Task: estimate the PET-MAD-S 1.6 (machine-learned potential) result for trigonal ZnCd$_2$S$_3$ (P3m1).
Answer: orientation-averaged phonon thermal conductivity at 300 K 7.309 W/mK, κ$_{lat}$ ⊥ c at 300 K 7.327 W/mK, c-axis lattice thermal conductivity at 300 K 7.274 W/mK and κ$_l$,avg (300 K, no isotope scattering) 7.570 W/mK

Q: What does PET-MAD-S 1.6 (machine-learned potential) give for tetragonal AlBN$_2$ (P$\bar{4}$m2)?
A: The orientation-averaged phonon thermal conductivity at 300 K is 139.2 W/mK, the κ$_{lat}$ ⊥ c at 300 K is 159.6 W/mK, the c-axis lattice thermal conductivity at 300 K is 98.54 W/mK and the κ$_l$,avg (300 K, no isotope scattering) is 143.4 W/mK.

Q: What does PET-MAD-S 1.6+D3(BJ) (machine-learned potential) give for t-lanthanum vanadate?
A: The orientation-averaged phonon thermal conductivity at 300 K is 6.538 W/mK, the κ$_{lat}$ ⊥ c at 300 K is 5.433 W/mK, the c-axis lattice thermal conductivity at 300 K is 8.748 W/mK and the κ$_l$,avg (300 K, no isotope scattering) is 6.543 W/mK.

When CuAlTe2 (I-42d) is measured, the thermal conductivity is 0.0325 W/(cm K) (chalcopyrite) and the thermal conductivity is 0.032 W/(cm K) (chalcopyrite).
Q: What does PET-MAD-S 1.6 (machine-learned potential) give for CuAlTe2 (I-42d)?
A: The orientation-averaged phonon thermal conductivity at 300 K is 10.65 W/mK, the κ$_{lat}$ ⊥ c at 300 K is 10.56 W/mK, the c-axis lattice thermal conductivity at 300 K is 10.82 W/mK and the κ$_l$,avg (300 K, no isotope scattering) is 10.89 W/mK.

Task: estimate the PBEsol result for BeCdHgSe3 (P3m1) (remark: doubtful).
Answer: orientation-averaged phonon thermal conductivity at 300 K 1.166 W/mK, c-axis lattice thermal conductivity at 300 K 0.958 W/mK and κ$_l$,avg (300 K, no isotope scattering) 1.174 W/mK

As measured, BN (P63/mmc) has a thermal conductivity of 0.19 W/(cm K) (hexagonal, ceramic, 323 K, hot-pressed, parallel to pressing direction), a thermal conductivity of 602 W/(m K) (h-BN, in the basal plane, 298 K, trilayer, uncertainty 247) and a thermal conductivity of 4.8 W/(m K) (along c, 295 K, time-domain thermoreflectance).
Task: estimate the r2SCAN+rVV10 result for h-BN (P63/mmc) (remark: doubtful).
Answer: orientation-averaged phonon thermal conductivity at 300 K 220.2 W/mK, κ$_{lat}$ ⊥ c at 300 K 327.5 W/mK, c-axis lattice thermal conductivity at 300 K 5.752 W/mK and κ$_l$,avg (300 K, no isotope scattering) 274.1 W/mK

Q: What does PET-MAD-S 1.6 (machine-learned potential) give for ilmenite-type zinc metagermanate?
A: The orientation-averaged phonon thermal conductivity at 300 K is 9.198 W/mK, the κ$_{lat}$ ⊥ c at 300 K is 10.20 W/mK, the c-axis lattice thermal conductivity at 300 K is 7.202 W/mK and the κ$_l$,avg (300 K, no isotope scattering) is 9.397 W/mK.

Q: What does PET-OMat-S (machine-learned potential) give for trigonal Al$_2$GaP$_2$As (P3m1) (at p = 1.5 GPa)?
A: The orientation-averaged phonon thermal conductivity at 300 K is 39.38 W/mK, the κ$_{lat}$ ⊥ c at 300 K is 43.23 W/mK, the c-axis lattice thermal conductivity at 300 K is 31.69 W/mK and the κ$_l$,avg (300 K, no isotope scattering) is 39.94 W/mK.

Q: What does PBEsol give for monoclinic In$_2$GaP$_2$Bi (Cm) (remark: doubtful: two programs disagree under PBEsol)?
A: The orientation-averaged phonon thermal conductivity at 300 K is 4.068 W/mK and the κ$_l$,avg (300 K, no isotope scattering) is 4.080 W/mK.

Q: What does PET-OMat-S (machine-learned potential) give for Cd3ZnSe4 (P3m1)?
A: The orientation-averaged phonon thermal conductivity at 300 K is 4.281 W/mK, the κ$_{lat}$ ⊥ c at 300 K is 4.148 W/mK, the c-axis lattice thermal conductivity at 300 K is 4.547 W/mK and the κ$_l$,avg (300 K, no isotope scattering) is 4.354 W/mK.

Q: What does PET-OMAD-S (machine-learned potential) give for tetragonal Al$_5$P$_4$As (I$\bar{4}$m2) (-2.4% uniaxial deformation along [100])?
A: The orientation-averaged phonon thermal conductivity at 300 K is 38.81 W/mK, the κ$_{lat}$ ⊥ c at 300 K is 45.01 W/mK and the κ$_l$,avg (300 K, no isotope scattering) is 38.81 W/mK.

Task: estimate the PET-MAD-S 1.6+D3(BJ) (machine-learned potential) result for rhombohedral magnesium telluride (MgTe) (R$\bar{3}$m).
Answer: orientation-averaged phonon thermal conductivity at 300 K 6.934 W/mK, κ$_{lat}$ ⊥ c at 300 K 9.572 W/mK, c-axis lattice thermal conductivity at 300 K 1.659 W/mK and κ$_l$,avg (300 K, no isotope scattering) 7.125 W/mK

Task: estimate the PET-MAD-S 1.6 (machine-learned potential) result for trigonal Cu$_2$GaScO$_4$ (P$\bar{3}$m1) (superlattice, 1/1 stacking).
Answer: orientation-averaged phonon thermal conductivity at 300 K 14.63 W/mK, κ$_{lat}$ ⊥ c at 300 K 12.15 W/mK, c-axis lattice thermal conductivity at 300 K 19.61 W/mK and κ$_l$,avg (300 K, no isotope scattering) 14.86 W/mK

Task: estimate the PET-OMat-S (machine-learned potential) result for orthorhombic PNO (I2$_1$2$_1$2$_1$).
Answer: orientation-averaged phonon thermal conductivity at 300 K 47.67 W/mK and κ$_l$,avg (300 K, no isotope scattering) 47.73 W/mK

Task: estimate the PET-OMAD-S (machine-learned potential) result for rhombohedral Mg$_3$CaC$_4$N$_8$ (R$\bar{3}$m).
Answer: orientation-averaged phonon thermal conductivity at 300 K 7.906 W/mK, κ$_{lat}$ ⊥ c at 300 K 8.061 W/mK, c-axis lattice thermal conductivity at 300 K 7.594 W/mK and κ$_l$,avg (300 K, no isotope scattering) 7.987 W/mK

In experiments on GaSe (P-6m2) at ambient pressure, the thermal conductivity is 2 W/(m K) (single crystal, along c, 300 K, read from curves of Guseinov & Rasulov 1966). In experiments on GaSe (phase not stated) at ambient pressure, the thermal conductivity is 9 W/(m K) (in the basal plane).
Q: What does PET-OMat-S+D3(BJ) (machine-learned potential) give for beta-gallium selenide (P6$_3$/mmc) (at p = 2 GPa)?
A: The orientation-averaged phonon thermal conductivity at 300 K is 14.09 W/mK, the κ$_{lat}$ ⊥ c at 300 K is 19.48 W/mK, the c-axis lattice thermal conductivity at 300 K is 3.309 W/mK and the κ$_l$,avg (300 K, no isotope scattering) is 14.71 W/mK.

Q: What does r2SCAN give for cubic YNa$_3$O$_3$ (Pm$\bar{3}$m)?
A: The orientation-averaged phonon thermal conductivity at 300 K is 13.83 W/mK and the κ$_l$,avg (300 K, no isotope scattering) is 13.84 W/mK.

Task: estimate the PET-MAD-S 1.6 (machine-learned potential) result for tetragonal AlBP$_2$ (P$\bar{4}$m2).
Answer: orientation-averaged phonon thermal conductivity at 300 K 103.7 W/mK, κ$_{lat}$ ⊥ c at 300 K 109.9 W/mK, c-axis lattice thermal conductivity at 300 K 91.15 W/mK and κ$_l$,avg (300 K, no isotope scattering) 105.4 W/mK

Task: estimate the PET-MAD-S 1.6 (machine-learned potential) result for tetragonal InBN$_2$ (P$\bar{4}$m2) ((110) in-plane biaxial strain of -1.5%).
Answer: orientation-averaged phonon thermal conductivity at 300 K 32.14 W/mK, κ$_{lat}$ ⊥ c at 300 K 33.55 W/mK, c-axis lattice thermal conductivity at 300 K 29.34 W/mK and κ$_l$,avg (300 K, no isotope scattering) 32.36 W/mK

As measured, GaP (F-43m) has a thermal conductivity of 0.77 W/(cm K) (300 K, n-type).
Task: estimate the PBEsol result for zinc-blende gallium phosphide (F$\bar{4}$3m).
Answer: orientation-averaged phonon thermal conductivity at 300 K 103.1 W/mK and κ$_l$,avg (300 K, no isotope scattering) 115.4 W/mK

Q: What does PET-MAD-S 1.6+D3(BJ) (machine-learned potential) give for orthorhombic TiHfSi$_2$O$_8$ (C222) (-0.75% uniaxial deformation along [010])?
A: The orientation-averaged phonon thermal conductivity at 300 K is 3.681 W/mK and the κ$_l$,avg (300 K, no isotope scattering) is 3.686 W/mK.

Q: What does PET-OMat-S (machine-learned potential) give for chalcopyrite-type CuPN$_2$?
A: The orientation-averaged phonon thermal conductivity at 300 K is 11.29 W/mK, the κ$_{lat}$ ⊥ c at 300 K is 9.701 W/mK, the c-axis lattice thermal conductivity at 300 K is 14.48 W/mK and the κ$_l$,avg (300 K, no isotope scattering) is 11.33 W/mK.

Q: What does PET-OMat-S (machine-learned potential) give for trigonal InSc$_2$Y$_3$N$_6$ (P3m1) (remark: doubtful)?
A: The orientation-averaged phonon thermal conductivity at 300 K is 7.079 W/mK, the κ$_{lat}$ ⊥ c at 300 K is 7.565 W/mK, the c-axis lattice thermal conductivity at 300 K is 6.106 W/mK and the κ$_l$,avg (300 K, no isotope scattering) is 7.081 W/mK.

Q: What does PET-MAD-S 1.6 (machine-learned potential) give for tetragonal AlGaN$_2$ (P4/nmm) ([110], [001] shear strain component = +1.5%)?
A: The orientation-averaged phonon thermal conductivity at 300 K is 13.93 W/mK, the κ$_{lat}$ ⊥ c at 300 K is 15.18 W/mK, the c-axis lattice thermal conductivity at 300 K is 11.43 W/mK and the κ$_l$,avg (300 K, no isotope scattering) is 14.00 W/mK.

In the lab, LaAlO3 (R-3c) shows a thermal conductivity of 0.32 W/(cm K) (single crystal, substrate at superconducting YBCO bolometer operating temperature) and a thermal conductivity of 9 W/(m K) (295 K).
Q: What does PET-OMAD-S (machine-learned potential) give for rhombohedral perovskite LAO?
A: The orientation-averaged phonon thermal conductivity at 300 K is 6.185 W/mK, the κ$_{lat}$ ⊥ c at 300 K is 5.720 W/mK, the c-axis lattice thermal conductivity at 300 K is 7.117 W/mK and the κ$_l$,avg (300 K, no isotope scattering) is 6.190 W/mK.

Task: estimate the PET-MAD-S 1.6 (machine-learned potential) result for tetragonal ZnMg$_2$O$_3$ (I4/mmm) (+1.2% uniaxial deformation along [110]).
Answer: orientation-averaged phonon thermal conductivity at 300 K 16.54 W/mK, κ$_{lat}$ ⊥ c at 300 K 18.13 W/mK and κ$_l$,avg (300 K, no isotope scattering) 17.07 W/mK

Task: estimate the PET-OMat-S+D3(BJ) (machine-learned potential) result for InAl4N5 (R-3m) (-0.8% biaxial strain in the (0001) plane).
Answer: orientation-averaged phonon thermal conductivity at 300 K 18.97 W/mK, κ$_{lat}$ ⊥ c at 300 K 22.01 W/mK, c-axis lattice thermal conductivity at 300 K 12.88 W/mK and κ$_l$,avg (300 K, no isotope scattering) 18.98 W/mK

Task: estimate the PET-MAD-S 1.6 (machine-learned potential) result for tetragonal AlIn$_2$As$_2$Sb (I$\bar{4}$m2) (at p = 1.5 GPa).
Answer: orientation-averaged phonon thermal conductivity at 300 K 10.77 W/mK, κ$_{lat}$ ⊥ c at 300 K 12.37 W/mK and κ$_l$,avg (300 K, no isotope scattering) 10.80 W/mK

Q: What does r2SCAN give for tetragonal ZnMgO$_2$ (P4/nmm) (at p = 1.5 GPa)?
A: The orientation-averaged phonon thermal conductivity at 300 K is 15.95 W/mK, the κ$_{lat}$ ⊥ c at 300 K is 17.49 W/mK, the c-axis lattice thermal conductivity at 300 K is 12.86 W/mK and the κ$_l$,avg (300 K, no isotope scattering) is 16.27 W/mK.

Task: estimate the r2SCAN result for orthorhombic B$_3$As$_2$N (Cmc2$_1$).
Answer: orientation-averaged phonon thermal conductivity at 300 K 90.81 W/mK and κ$_l$,avg (300 K, no isotope scattering) 91.62 W/mK

Q: What does r2SCAN give for trigonal lithium hexafluoroplumbate (Li$_2$PbF$_6$) (P$\bar{3}$1m)?
A: The orientation-averaged phonon thermal conductivity at 300 K is 4.144 W/mK, the κ$_{lat}$ ⊥ c at 300 K is 3.805 W/mK, the c-axis lattice thermal conductivity at 300 K is 4.821 W/mK and the κ$_l$,avg (300 K, no isotope scattering) is 4.149 W/mK.

As measured, Se (P3121) at ambient pressure has a thermal conductivity of 2 W/(m K) (298 K). As measured, Se (gray (trigonal), P3121) at ambient pressure has a thermal conductivity of 4.52 W/(m K) (along c, 298 K). As measured, Se (gray, P3121) at ambient pressure has a thermal conductivity of 1.31 W/(m K) (in the basal plane, 300 K).
Task: estimate the PET-MAD-S 1.6+D3(BJ) (machine-learned potential) result for trigonal Se (P3121) (at 2 GPa).
Answer: orientation-averaged phonon thermal conductivity at 300 K 3.043 W/mK, κ$_{lat}$ ⊥ c at 300 K 1.740 W/mK, c-axis lattice thermal conductivity at 300 K 5.649 W/mK and κ$_l$,avg (300 K, no isotope scattering) 3.093 W/mK